Calculated properties

Calculations on lanthanum ruthenium aluminum oxide (La2RuAlO6) (#225) with SevenNet-0 (machine-learned potential) yield an incompressibility of 197 GPa.

Calculations on cesium mercury telluride (Cs2HgTe) (#225) with vdW-DF-C09 yield an incompressibility of 21 GPa.

Calculations on alpha-Ti (#194) with MEAM (force field) yield an incompressibility of 110 GPa. Experiment gives it a bulk modulus of 106.4 GPa (polycrystal, 293 K, resonant ultrasound spectroscopy).

Calculations on Mo2ZrCN2 (#139) with PET-OMat-S (machine-learned potential) yield an incompressibility of 262 GPa.

Calculations on tantalum niobium carbide (Ta6NbC7) (#71) with PET-OMat-S (machine-learned potential) yield an incompressibility of 314 GPa.

With DFT-r2SCAN, we obtain for indium aluminum arsenide (In2AlAs3) (#156) an incompressibility of 64 GPa.

Calculations on titanium molybdenum sulfide (TiMoS4) (#187) with GFN1-xTB (tight binding) (remark: doubtful: it relaxed to a cell whose proportions differ from the given one's by over 8%) yield an incompressibility of 54 GPa.

With DFT-PBE, we obtain for HfNF (F-43m) an incompressibility of 243 GPa.